According to MACE-MPA-0 (machine-learned potential), Sn2GeSi5 [No. 8] (remark: without LO-TO splitting) has a highest phonon wavenumber at q = 0 (without LO–TO splitting) of 391 1/cm.

Experimentally, AlN (F-43m) has a highest zone-centre phonon of 646 cm⁻¹ (film, infrared spectroscopic ellipsometry). At the SevenNet-l3i5 (machine-learned potential) level, AlN (aluminium nitride) (remark: without LO-TO splitting) shows a highest phonon wavenumber at q = 0 (without LO–TO splitting) of 729 1/cm.

At the PET-OMat-S (machine-learned potential) level, Al3Ta3As8 [P-6] (remark: without LO-TO splitting) shows a highest phonon wavenumber at q = 0 (without LO–TO splitting) of 352 1/cm.

In experiments on Se (P3221), the highest zone-centre phonon is 236 cm⁻¹ (chain-structured selenium, powder, Raman spectroscopy). At the rVV10 level, gray selenium (Se) (remark: without LO-TO splitting) shows a highest phonon wavenumber at q = 0 (without LO–TO splitting) of 193 1/cm.

According to GGA-PBEsol, MgZr2N3Cl [P4/mmm] (remark: without LO-TO splitting) has a highest phonon wavenumber at q = 0 (without LO–TO splitting) of 637 1/cm.

According to MACE-MPA-0 (machine-learned potential), HgBa2CuO4 [No. 123] (remark: without LO-TO splitting) has a highest phonon wavenumber at q = 0 (without LO–TO splitting) of 586 1/cm.

According to GGA-PBEsol, perovskite-type rubidium niobate [No. 38] (-2.4% uniaxial strain parallel to [001]) (remark: without LO-TO splitting) has a highest phonon wavenumber at q = 0 (without LO–TO splitting) of 556 1/cm.

Measurements on Si0.75Ge0.25 (diamond-type random alloy, Fd-3m) find a highest zone-centre phonon of 502 cm⁻¹ (film, 300 K, Raman scattering). At the r²SCAN level, GeSi3 [No. 10] (remark: without LO-TO splitting) shows a highest phonon wavenumber at q = 0 (without LO–TO splitting) of 504 1/cm.

According to MACE-MPA-0 (machine-learned potential), Ca2PbHf3O9 [P4/mmm] (remark: without LO-TO splitting) has a highest phonon wavenumber at q = 0 (without LO–TO splitting) of 850 1/cm.

According to MACE-MPA-0 (machine-learned potential), cubic perovskite yttrium monoaluminate (remark: without LO-TO splitting) has a highest phonon wavenumber at q = 0 (without LO–TO splitting) of 745 1/cm.

According to LDA, CuAu-I ordered InGaAs2 [No. 115] (-0.8% (001) biaxial strain) (remark: without LO-TO splitting) has a highest phonon wavenumber at q = 0 (without LO–TO splitting) of 249 1/cm.

According to EAM (force field), Co2PdPt [P21/m] (remark: without LO-TO splitting) has a highest phonon wavenumber at q = 0 (without LO–TO splitting) of 260 1/cm.

Experimentally, Si (Fd-3m) has a highest zone-centre phonon of 521 cm⁻¹ (diamond, Raman scattering). According to GGA-PBE, Si (elemental silicon) (remark: without LO-TO splitting) has a highest phonon wavenumber at q = 0 (without LO–TO splitting) of 501 1/cm.

According to GGA-PBEsol, 3R-ScCuO2 (under 4.5 GPa) (remark: without LO-TO splitting) has a highest phonon wavenumber at q = 0 (without LO–TO splitting) of 717 1/cm.

At the PET-MAD-S 1.6 (machine-learned potential) level, Ir2PtPdSi4 [Pm] (remark: without LO-TO splitting) shows a highest phonon wavenumber at q = 0 (without LO–TO splitting) of 420 1/cm.

At the MACE-MPA-0 (machine-learned potential) level, Zr3Mo3CN5 [No. 156] (remark: without LO-TO splitting) shows a highest phonon wavenumber at q = 0 (without LO–TO splitting) of 494 1/cm.